crystal; space group; case; experimental value; method; remark; result
Pd (palladium); -; -; volume 14.71 Å³/atom (diffraction); DFT-PBEsol; -; volume 15 Å³/atom
ScTaRu2; Fm-3m; -; -; DFT-PBEsol; -; density of states within about 0.4 eV of the Fermi level 0.240 states/eV per atom
TiCoPtAl; Pmmm; -; -; MACE-MPA-0 (machine-learned potential); -; formation energy -0.7 eV/atom
LaLuGeI2; -; two-dimensional crystal, two monolayers in the same orientation, iodine above lutetium; -; PBE+D3(BJ); doubtful; electron affinity 4.3 eV
BaCaNCl; R3m, no. 160; -; -; r2SCAN+rVV10; -; mean electron effective mass 0.64 m_e
Nb2Mo3W3; R-3m; 2 + 2 superlattice; -; DFT-r2SCAN; -; theoretical band gap 0.0 eV
SrNaInHg; P4/nmm, no. 129; 1:1 superlattice; -; DFT-r2SCAN; -; theoretical band gap 0.0 eV
LaRhAs; I41md; -; -; DFT-PBEsol; -; theoretical band gap 0.0 eV
Cd4S2TeSe; Pm, no. 6; 1:1 superlattice; -; PBE0@PBE; -; theoretical band gap 1.8 eV
SbNbC2; -; sheet, two layers, turned 180°, Sb over Sb; -; HSE03; -; theoretical smallest direct gap 1.544 eV
HfSTe; -; sheet, two layers, parallel, S over Te; -; PBE+D3(BJ); -; work function 5.2 eV
MoTe2 (molybdenum(IV) telluride); -; two-dimensional crystal, 2L, θ = 180°, Te atop Mo; -; DFT-HSE06; -; theoretical band gap 1.4 eV
Sn4S3Se4Te; P3m1, no. 156; -; -; DFT (LDA); doubtful: it includes the strain energy of another functional's geometry; formation energy -0.3 eV/atom
BaSrZrSnO6; P4mm, no. 99; 1:1 superlattice; -; LAK; doubtful: it includes the strain energy of another functional's geometry; formation energy -3.1 eV/atom
NiAgCu2; I4/mmm, no. 139; -; -; DFT-PBEsol; -; "lattice constant a 3.727 Å; lattice constant c 7.134 Å; density 9.842 g/cm³; mean distance to the nearest neighbour 2.579 Å; mean distance from Ni to its 12 nearest neighbours 2.598 Å"
NaAgTe; P4/nmm, no. 129; -; -; DFT-PBEsol; -; bulk modulus 33 GPa
ordered In0.5Ga0.5S; -; two-dimensional crystal, 2L, θ = 180°, S atop Ga; -; DFT-HSE06; -; theoretical smallest direct gap 2.451 eV
MgVAsP; P-6m2, no. 187; 2:2 superlattice; -; DFT-PBEsol; -; net magnetic moment 0.2 μB/atom
WSSe; -; two-dimensional crystal; -; DFT (LDA); doubtful; ionization energy 5.3 eV
Cd4SSe2Te; Pmmm, no. 47; -; -; DFT-PBEsol; -; volume 23 Å³/atom
Mn3Fe3SnGe; P-6m2, no. 187; 1:1 superlattice; -; DFT (LDA); -; net magnetic moment 1.3 μB/atom
InTe (indium(II) telluride); -; two-dimensional crystal, 2L, θ = 180°, Te atop In; -; r2SCAN+rVV10; -; electron affinity 4.1 eV
zinc-blende GaSb; F-43m; -; bulk modulus 56.4 GPa; AM05; -; bulk modulus 50 GPa
SrPdPt; P-4m2, no. 115; 2:2 superlattice; -; DFT-PBE; -; formation energy -0.7 eV/atom
LiCdB2; P-6m2, no. 187; 3:3 superlattice; -; DFT-PBEsol; -; theoretical band gap 0.0 eV
NiC; Cmcm; -; -; rSCAN; -; density of states within about 0.4 eV of the Fermi level 0.493 states/eV per atom
PbHgTe2; -; sheet, two layers, parallel, Te over Te; -; rev-vdW-DF2; doubtful; electron affinity 4.9 eV
GaS (gallium monosulfide); -; two-dimensional crystal; -; DFT (LDA); -; ionization energy 6.5 eV
cubic perovskite lanthanum aluminium oxide; -; -; LaAlO3 (perovskite, R-3c): formation enthalpy -1801.6 kJ/mol (298 K); SevenNet-l3i5 (machine-learned potential); -; formation energy -3.3 eV/atom
InGaSeTe; -; two-dimensional crystal, bilayer, one layer rotated by 180°, Te at the hollow site; -; optB88-vdW; -; theoretical smallest direct gap 0.973 eV
Fe4PdPtNi2; P4/mmm, no. 123; 1:1 superlattice; -; EAM (force field); -; "elastic constant C44 82.78 GPa; Poisson's ratio (Hill average) 0.362; longitudinal speed of sound in a polycrystal 4.434 km/s; transverse speed of sound in a polycrystal 2.059 km/s; elastic Debye temperature 300.8 K"
Ga3AlSb2As2; Amm2; 1 + 1 superlattice; -; HSE06@PBE; -; theoretical band gap 0.7 eV